At the HSE06 hybrid DFT level, BaSnO₃ (R3̄) (pressurized to 10 GPa) shows a volume of 14.8 Å³ per atom. In the lab, BaSnO3 (Pm-3m) at ambient pressure shows a volume of 13.87 Å³/atom (diffraction). At the PBEsol+DMFT level, ScV2B6 (P6/mmm) (P6/mmm order with 50% unlike pairs) shows a largest lasting moment of a d shell in the paramagnet of 0.171 μB, a largest instantaneous moment of a d shell of 1.782 μB and a mass enhancement of the quasiparticles of 1.197. According to DFT-LDA, W2Mo2Se3Te5 (Cm) (remark: doubtful: it includes the strain energy of another functional's geometry) has an energy of formation of -0.35 eV per atom. According to r²SCAN+SOC, TaMo₁₅ (Pm3̄m) ((001) plane strained biaxially by +0.5%) has a density of states within about 0.4 eV of the Fermi level of 0.563 states/eV per atom.